Calculated properties

According to HSE06+D3(BJ), trigonal Bi1 Ga1 Ge1 Se1 [P3m1] has a volume of 26.7 Å³ per atom. At the OFR2 level, tetragonal Ge1 Mn2 V1 [P4/mmm] (+2.4% biaxial strain in the (100) plane) (remark: doubtful) shows a volume of 12.0 Å³ per atom. Measurements on C12H6Se6 (C2/c) at ambient pressure find a volume of 16.01 Å³/atom (295 K, diffraction). According to r2SCAN+D3(BJ), monoclinic C₁₂H₆Se₆ [C2/c] (at 4 GPa) has a volume of 12.4 Å³ per atom. According to HSE06+D3, C6H12N2PdS4 [P-1] (-2% biaxial strain in the (100) plane) has a volume of 11.3 Å³ per atom. According to LAK, orthorhombic Ga1 Na1 S1 Te1 [Ima2] (at 4.5 GPa) has a volume of 23.2 Å³ per atom. As measured, unstrained ZnGeN2 (Pna21) has a volume of 11.40 Å³/atom (diffraction). According to SevenNet-l3i5+D3(BJ) (machine-learned potential), orthorhombic zinc germanium nitride [Pna2₁] (+1.5% uniaxial strain along [100]) has a volume of 11.6 Å³ per atom. At the r2SCAN+rVV10 level, orthorhombic Fe6 In2 Pb3 Sn1 [Imm2] (remark: not the ground state) shows a volume of 19.2 Å³ per atom. At the PBEsol level, cubic N1 O3 Sc4 [Pm3̄m] shows a volume of 10.8 Å³ per atom. At the LDA level, hexagonal Ca1 Rh3 Sn2 [P6/mmm] shows a volume of 18.8 Å³ per atom. According to B1WC, trigonal Hg3 Mg2 S6 Zn1 [P3m1] has a volume of 23.2 Å³ per atom. According to r²SCAN, tetragonal F2 O1 Sb2 Sr2 Ti2 [I4/mmm] (+1% biaxial strain in the (001) plane) has a volume of 19.9 Å³ per atom. At the SevenNet-0 (machine-learned potential) level, cubic ordered Mg₀.₇₅Cd₀.₂₅IrRhAl [P4̄3m] shows a volume of 14.6 Å³ per atom. At the r²SCAN level, monoclinic Cd1 Ga6 Hf3 Hg2 [C2/m] (at 12 GPa) shows a volume of 16.5 Å³ per atom. According to CHGNet 0.3.0 (machine-learned potential), MnIrCoSn [F-43m] (+2% uniaxial strain along [110]) has a volume of 14.7 Å³ per atom. At the PBEsol level, tetragonal Cs2 F5 K1 O1 Sn1 [I4mm] shows a volume of 19.5 Å³ per atom. According to r²SCAN, tetragonal Ac2 Hf1 N2 Se2 [I4/mmm] has a volume of 21.4 Å³ per atom. According to MACE-MPA-0 (machine-learned potential), rhombohedral Ca3 Ni1 O4 [R3̄c] has a volume of 13.4 Å³ per atom. At the PBEsol level, monoclinic Ag1 O6 Sr2 W1 [C2/m] (+2.4% uniaxial strain along [001]) shows a volume of 13.6 Å³ per atom. According to r²SCAN, Co9B2Ge4 [I-42m] (+3% uniaxial strain along [001]) has a volume of 10.8 Å³ per atom. Experiment gives SrF2 (Fm-3m) at ambient pressure a volume of 16.26 Å³/atom (diffraction). At the PBEsol level, Ni2In-type SrF2 [P63/mmc] (at 3 GPa) shows a volume of 13.3 Å³ per atom. At the r²SCAN level, orthorhombic Ni1 O2 Sb1 [C222₁] (no spin) shows a volume of 13.3 Å³ per atom. At the SevenNet-0 (machine-learned potential) level, trigonal Cl6 In1 K1 Zn1 [P312] shows a volume of 29.1 Å³ per atom. According to MACE-MPA-0 (machine-learned potential), monoclinic ordered Ga₀.₂In₀.₈As₀.₂Sb₀.₈ [Cm] has a volume of 33.5 Å³ per atom. At the PET-OMat-S (machine-learned potential) level, monoclinic cobalt phosphoselenide (CoPSe) [P2₁/c] (+1.2% biaxial strain in the (100) plane) shows a volume of 15.3 Å³ per atom. At the r²SCAN level, cubic ScPb₂TaO₆ [Fm3̄m] shows a volume of 13.5 Å³ per atom. Experiment gives unstrained Li2Si3O7 (Pbcm) a volume of 11.95 Å³/atom (298 K, diffraction). According to HSE06, orthorhombic lithium trisilicate (Li₂Si₃O₇) [Pbcm] (-0.8% uniaxial strain along [100]) has a volume of 12.0 Å³ per atom. At the r²SCAN level, hexagonal Al1 Ta1 Ti1 [P6₃/mmc] shows a volume of 16.6 Å³ per atom. According to LDA, orthorhombic Br1 Cu1 I1 [Cmc2₁] (at 4 GPa) has a volume of 22.0 Å³ per atom. At the PBEsol level, Hg3S2Te [Cc] (Cc order) (remark: doubtful: it relaxed to a cell whose proportions differ from the given one's by over 8%) shows a volume of 28.3 Å³ per atom. According to PBEsol, cubic Ni7 Ta1 [Fm3̄m] (+1.5% uniaxial strain along [110]) has a volume of 11.2 Å³ per atom. At the PET-OMat-S (machine-learned potential) level, rhombohedral germanium carbide (GeC) [R3m] shows a volume of 12.2 Å³ per atom. According to r²SCAN, orthorhombic Ba2 O1 S1 [Pmma] has a volume of 26.1 Å³ per atom.